Calculations on BaGe(BO3)2 (R-3, rhombohedral) (compare: mixture) with GGA-PBE yield a volume per atom (PBE) of 12.10 Å³ per atom and a PBE formation energy of -2.353 eV per atom.
With GGA-PBE, we obtain for LuAl2Si2 (P-3m1) (compare: mixture) a volume per atom (PBE) of 19.46 Å³ per atom and a PBE formation energy of -0.320 eV per atom.
With GGA-PBE, we obtain for AcCl3 (P63/m, hexagonal) (compare: elements) a volume per atom (PBE) of 29.81 Å³ per atom and a PBE formation energy of -2.543 eV per atom. Experimentally, it has a volume of 28.74 Å³/atom (diffraction).
Calculations on CaNiH3 (Pm-3m) (compare: mixture) with GGA-PBE yield a volume per atom (PBE) of 8.77 Å³ per atom and a PBE formation energy of -0.461 eV per atom. In experiments on it, the volume is 8.96 Å³/atom (diffraction).
With GGA-PBE, we obtain for Co2AlGe2 (P-3m1) (compare: mixture) a volume per atom (PBE) of 13.74 Å³ per atom and a PBE formation energy of -0.288 eV per atom.
With GGA-PBE, we obtain for NaPd3H (Pm-3m) (compare: mixture) a volume per atom (PBE) of 13.54 Å³ per atom and a PBE formation energy of -0.114 eV per atom.
With GGA-PBE, we obtain for Sr2Pd2GeP (P-6m2) (compare: mixture) a volume per atom (PBE) of 23.73 Å³ per atom and a PBE formation energy of -0.845 eV per atom.
With GGA-PBE, we obtain for V2B3 (Cmcm, orthorhombic) (compare: mixture) a volume per atom (PBE) of 8.32 Å³ per atom and a PBE formation energy of -0.806 eV per atom. Experimentally, it has a volume of 8.41 Å³/atom (diffraction) and a formation enthalpy of -345.18 kJ/mol, or -0.71551 eV/atom (298 K).
Calculations on Mg3In (Fm-3m, cubic) (compare: structure) with GGA-PBE yield a volume per atom (PBE) of 22.92 Å³ per atom and a PBE formation energy of -0.037 eV per atom.
Calculations on Ru3RhB6 (P-6m2) (compare: mixture) with GGA-PBE yield a volume per atom (PBE) of 9.51 Å³ per atom and a PBE formation energy of -0.295 eV per atom.
Calculations on Hf3Ni3Sb4 (I-43d, cubic) (compare: mixture) with GGA-PBE yield a volume per atom (PBE) of 18.86 Å³ per atom and a PBE formation energy of -0.557 eV per atom.
Calculations on ErInTe2 (R-3m, rhombohedral) (compare: elements) with GGA-PBE (remark: 4f levels left out) yield a volume per atom (PBE) of 33.90 Å³ per atom and a PBE formation energy of -0.960 eV per atom.